DFT results

LaPd2Be2C in I4/mmm; DFT (r2SCAN); minimum over directions of the r2SCAN phonon-limited resistivity ρ at 300 K 7.63 μΩ cm; ratio of the largest to the smallest principal resistivity calculated with r2SCAN 8.62; r2SCAN electron-phonon resistivity at 77 K in the Ziman approximation 1.47 μΩ cm; temperature coefficient of the phonon-limited resistivity at 300 K in r2SCAN 0.41 % per K; τ_Drude (300 K, r2SCAN) 27.6 fs; plasma energy ħω_p (r2SCAN) 4.05 eV
cubic sodium tantalum oxide; hybrid DFT (HSE06); calculated electronic band gap 3.72 eV [experiment: NaTaO3 (orthorhombic, Pnma): band gap = 4.1 eV (direct)]
K7TaAs4 in Pmn21; r2SCAN+rVV10; net magnetic moment μ 0.00 μB per atom
BaIn₂P₂ in P6₃/mmc, No. 194; DFT (r2SCAN); formation enthalpy -0.77 eV atom⁻¹
NbN in R-3m; DFT-PBEsol; formation enthalpy -1.23 eV atom⁻¹ [experiment: NbN (phase not stated): formation enthalpy = -236.4 kJ/mol (298.15 K)]
Cs₂RbInF₆ in Fm-3m, No. 225; hybrid DFT (HSE06); calculated smallest direct band-gap energy Eg,dir 7.92 eV
CaMgTe2 in R-3m; r2SCAN+rVV10; electron effective mass 0.39 m0
Y₃MgN in Pm-3m, No. 221; DFT-PBE; formation enthalpy -0.72 eV atom⁻¹
Sr₂PdO₃ in Immm, No. 71; DFT (r2SCAN); bulk modulus K under hydrostatic loading 105 GPa; highest Γ-point phonon frequency without LO–TO splitting 624 cm-1
Ga2TeS2 in I41md; DD-r2SCANH with spin-orbit coupling; calculated electronic band gap 3.29 eV
TiTaTe₄ in P2/m, No. 10; r2SCAN+rVV10; intraband plasma frequency maximised over crystal directions 4.22 eV; mean in-plane plasma energy ħω_p 4.12 eV
Si2IBr in P3m1; r2SCAN+rVV10, averaged at 300 K; average hole effective mass 1.04 m0
LaInOI₂ in P4/nmm, No. 129; hybrid DFT (HSE06); calculated smallest direct band-gap energy Eg,dir 2.25 eV
Cs₃AgO in P6₃/mmc, No. 194; DFT (r2SCAN); electronic dielectric permittivity εel (r2SCAN meta-GGA) 4.76
PdAs2 in Pa-3; DFT (r2SCAN); solar absorptance αs (flat surface) 42 %; −ε′/ε″ (633 nm) 0.00; reflectance at 633 nm 58 %; T_vis (daylight, 10 nm thick film) 13 %; difference in reflectivity between polarization directions at a wavelength of 633 nm 0 points; mean interband contribution to Im ε between 800 and 2500 nm 29.3
monoclinic lanthanum vanadate; DD-r2SCANH with spin-orbit coupling; calculated electronic band gap 6.08 eV [experiment: band gap = 3.5 eV (monoclinic monazite, powder)]
SrAlSiN₃ in Cc, No. 9; DFT (r2SCAN); maximum thickness-extensional electromechanical coupling k_t² 1.4 %; highest longitudinal piezoelectric charge constant 3.7 pC/N; maximum longitudinal piezoelectric constant e33 0.65 C/m²; highest e31,f of a substrate-clamped film 0.77 C/m²; piezoelectric voltage coefficient g33 along the direction of its maximum 33.9 mV m/N; (e31,f²/ε)_max 5.5 GPa
ScRh3H4 in Pm-3m; DFT (r2SCAN); net magnetic moment μ 0.00 μB per atom
YbB₂S₄ in I422, No. 97; r2SCAN+rVV10; formation enthalpy -1.05 eV atom⁻¹
SrTl₃ in Pm-3m, No. 221; DFT (r2SCAN); ρ 9.63 g/cm³; formation energy with respect to competing phases 27 meV atom⁻¹; E_coh 2.31 eV atom⁻¹; total DOS at the Fermi energy 0.57 per eV per atom
MoO3·H2O in Cmc21; r2SCAN+rVV10; ρ 3.58 g/cm³; formation energy with respect to competing phases 24 meV atom⁻¹; E_coh 4.79 eV atom⁻¹ [experiment: H2MoO4 (phase not stated): density = 3.112 g/cm³]
NaPd₂In in I4/mmm, No. 139; DFT-PBEsol; minimum eigenvalue of the electron-phonon resistivity tensor ρe-ph at 300 K 2.77 μΩ cm; ρ_max/ρ_min over crystal directions 2.35; resistivity due to phonon scattering at 77 K, calculated with Ziman's formula 0.90 μΩ cm; temperature coefficient of the phonon-limited resistivity at 300 K 0.346 % per K; Drude scattering time τ at 300 K 26.9 fs; plasma frequency (PBEsol) 6.36 eV
Mg₃P₂ (magnesium phosphide) in P-4m2, No. 115; hybrid DFT (HSE06); formation enthalpy -0.69 eV atom⁻¹ [experiment: Mg3P2 (Ia-3): formation enthalpy = -464 kJ/mol, or -0.962 eV/atom (298 K)]
As₂O in Pmn2₁, No. 31; DFT (r2SCAN); high-frequency dielectric constant 11.65
LiRaF₃ in P6₃/mmc, No. 194; r2SCAN+rVV10; ρ 7.24 g/cm³; formation energy with respect to competing phases 6 meV atom⁻¹; E_coh 4.98 eV atom⁻¹
Sr₄SiI₄ in C2/m, No. 12; r2SCAN+rVV10 with independent particles and r2SCAN+rVV10's gap; independent-particle electronic dielectric constant 6.21; variation of the optical absorption onset with polarisation 0.61 eV
InTi4N3 in R-3m; DFT (r2SCAN); root mean square Fermi velocity 2.04 10⁵ m/s
calcite-type AlBO3 in R-3c; DFT-PBEsol; net magnetic moment μ 0.00 μB per atom
CuAlSeS in Pmm2, temperature: 300, carriers: holes, doping: 19; derived from HSE06 and from r2SCAN's bands with HSE06's correction to the gap (with spin-orbit coupling); calculated Eg (with SOC) 2.19 eV
KBa₂SnS₄Cl in I4/mcm, No. 140; r2SCAN+rVV10; mean atomic volume 28.9 Å^3/atom
NbWMoRe in F-43m; rev-vdW-DF2; ρ 14.58 g/cm³; formation energy with respect to competing phases -3 meV atom⁻¹; total DOS at the Fermi energy 0.38 per eV per atom
SrTa₂S₄ in Imm2, No. 44; DFT-PBEsol; constant-volume pressure rise per kelvin at 300 K from DFT-PBEsol 1.82 MPa/K